With PET-OMat-S+D3(BJ) (machine-learned potential), we obtain for trigonal Hf2S3Se (P3m1, no. 156) an elastic stiffness constant C44 of 14.65 GPa and a Poisson's ratio (Voigt–Reuss–Hill average) of 0.220.

With r2SCAN meta-GGA, we obtain for fcc platinum (P = 8 GPa) an average volume per atom of 14.9 Å3/atom. When Pt (Fm-3m) at ambient pressure is measured, the volume is 15.09 Å³/atom (diffraction).

Calculations on cubic CoFe (Pm-3m, no. 221) with WC yield a DOS near E_F (about ±0.2 eV) of 0.684 states/eV per atom, a spin polarization around the Fermi energy of -58.93 % and a highest spin magnetic moment among all atomic sites of 2.756 μ_B. Measurements on CoFe (Pm-3m) find an ordered moment of 3 μB (CuZn type, for Fe, ordered state).

Calculations on monoclinic SnGe5N8 (Pm, no. 6) (ε_biax = +2.4% in the (001) plane) with DFT (PBEsol) (remark: doubtful) yield a harmonic mean of the directional hole effective masses of 1.722 m0.

With MACE-MPA-0 (machine-learned potential), we obtain for BiNiO3 (R3c) (remark: doubtful: it relaxed to a cell whose proportions differ from the given one's by over 8%) a wavenumber of the lowest-lying optical phonon at the Brillouin zone centre (negative if imaginary) of -298.1 cm⁻¹.

With PBE+U, we obtain for rhombohedral Rb4CoNi3F12 (R-3m, no. 166) a heat of formation of -2.65 eV per atom.

With SevenNet-0 (machine-learned potential), we obtain for trigonal In2YAlN4 (P3m1, no. 156) a heat of formation of -0.58 eV per atom.

Calculations on monoclinic Mo2Re2ZnAl (Cm, no. 8) (ε_biax = +2.4% in the (100) plane) with DFT (PBE) yield an average volume per atom of 15.4 Å3/atom.

Calculations on stannite CuZn2GaS4 (+1% strain applied along the [001] axis) with DFT (PBEsol) yield a lattice parameter along the a axis of 5.298 Å, a c-axis lattice parameter of 10.70 Å, a density of 4.336 g/cm^3, an average distance from each atom to its closest neighbor of 2.289 Å, a minimum first-shell coordination distance d_min of Ga of 2.293 Å and a longest center-to-vertex distance in the Ga coordination polyhedron of 2.293 Å. When unstrained CuZn2GaS4 (I-42m) is measured, a = 5.363, c = 10.587 Å (299 K, diffraction).

Calculations on rhombohedral Ge2Bi2STe4 (R3m, no. 160) with rev-vdW-DF2 yield a calculated band gap of 0.45 eV.

With DFT (PBEsol), we obtain for orthorhombic Ag2CuSn (Pmn2_1, no. 31) (P = 5 GPa) a DOS near E_F (about ±0.2 eV) of 0.243 states/eV per atom.

With DFT (PBEsol), we obtain for monoclinic CdCu3O4 (Cm, no. 8) a DOS near E_F (about ±0.4 eV) of 0.860 states/eV per atom.

With DFT (PBE), we obtain for monoclinic ScIn3N4 (Cm, no. 8) (remark: doubtful: it includes the strain energy of another functional's geometry) a heat of formation of -0.35 eV per atom.

With r2SCAN meta-GGA, we obtain for alpha-quartz silica an elastic stiffness constant C33 of 106.5 GPa, an elastic stiffness constant C44 of 58.85 GPa, a Poisson's ratio (Voigt–Reuss–Hill average) of 0.084, a longitudinal sound velocity v_l (polycrystalline) of 6.048 km/s, an isotropic aggregate V_S of 4.076 km/s and a Debye temperature from elastic constants of 569.0 K. As measured, it has a C33 of 107.2 GPa (alpha quartz, single crystal), a C44 of 57.94 GPa (quartz, single crystal, constant electric field), a Poisson's ratio of 0.077 (quartz), a longitudinal speed of sound of 5970 m/s (quartz, mean over crystal orientations), a transverse speed of sound of 4.05 km/s (from the elastic constants, on a single crystal) and a Debye temperature of 572 K (alpha-quartz, single crystal, 298 K, from elastic constants).

Calculations on B2AlP2Sb (P3m1) with PBEsol+SOC yield a conduction-band effective mass of 0.36 m0.

With DFT-LDA, we obtain for AlIn3O6 (R3) (remark: doubtful) a harmonic mean of the directional hole effective masses of 2.371 m0.

With RPBE, we obtain for hexagonal SiGe (P6_3/mmc, no. 194) a DOS near E_F (about ±0.2 eV) of 0.351 states/eV per atom and an avg. Fermi velocity v_F of 11.88 10⁵ m/s.

Calculations on SrYPt4C4 (F222) with MACE-MPA-0 (machine-learned potential) (remark: doubtful: it relaxed to a cell whose proportions differ from the given one's by over 8%) yield a heat of formation of 0.28 eV per atom.

With r2SCAN meta-GGA, we obtain for Ca3TaO4 (Pm-3m) a heat of formation of -2.55 eV per atom.

Calculations on trigonal AgCrTe2 (P-3m1, no. 164) with HSE03 yield a calculated band gap of 0.00 eV.

Calculations on rhombohedral Ga2CS (R3m, no. 160) with DFT (PBEsol) (remark: doubtful) yield a density of 4.803 g/cm^3, an average distance from each atom to its closest neighbor of 2.061 Å, a lattice parameter along the a axis of 3.468 Å and an avg. 1NN shell distance (Ga site) of 2.010 Å.

With DFT (PBE), we obtain for tetragonal Cr8PdSi2Sb4 (I-42m, no. 121) a net magnetization of 0.73 μ_B/atom.

Calculations on tetragonal BaSn2PAs (P4mm, no. 99) (P = 6 GPa) with r2SCAN meta-GGA (remark: doubtful) yield a DOS near E_F (about ±0.2 eV) of 0.366 states/eV per atom.

Calculations on rhombohedral BaAu4P2 (R-3m, no. 166) with PET-OMAD-S (machine-learned potential) yield an average volume per atom of 20.1 Å3/atom.